First-principles data

## HfTiNbSn [P4mm], -1.6% biaxial strain in the (001) plane
r2SCAN meta-GGA results
strain normal to the (001) plane: 1.583 %

## Zr4PbC2Se [#187]
DFT (PBEsol) results
elastic constant C33: 255.8 GPa
elastic constant C44: 99.07 GPa
Poisson's ratio (Hill average): 0.232
longitudinal speed of sound in a polycrystal: 5.658 km/s
transverse speed of sound in a polycrystal: 3.341 km/s
elastic Debye temperature: 427.9 K

## V15Fe [Cmmm]
PET-MAD-S 1.6 (machine-learned potential) results
volume: 13.2 Å³ per atom

## MnAlBSnO6 [R3]
r2SCANh results
net moment: 0.50 μB per atom

## Sr4GaSi3 [#25]
PBEsol+D3(BJ) results
density of states within about 0.2 eV of the Fermi level: 0.374 states/eV per atom

## NaAuC2 [#123]
SCAN+rVV10 results
volume: 17.4 Å³ per atom

## silver aluminum disulfide (AgAlS2) [#33], +1.5% strain applied along the [001] axis
optB88-vdW results
computed smallest direct gap: 2.237 eV
experimental value: unstrained AgAlS2 (I-42d): band gap = 3.13 eV (single crystal, room-temperature gap)

## VAg4 [#12]
HSE12s results
computed band gap: 0.00 eV

## NbCo2 [#194]
PBEsol+SOC results
net moment: 0.24 μB per atom

## Ta2VO6 [P42/mnm], +3% biaxial strain in the (001) plane, other dimensions held
PBEsol+DMFT results
remark: not the ground state
largest lasting moment of a d shell in the paramagnet: 2.911 μB
largest instantaneous moment of a d shell: 3.002 μB

## Mg4CdZnS6 [P2/m]
optB88-vdW results
mean electron mass: 0.30 electron masses

## Ta3Nb7 [#12]
DFT (PBEsol) results
lowest optical phonon at the zone centre (negative if imaginary): 75.95 cm⁻¹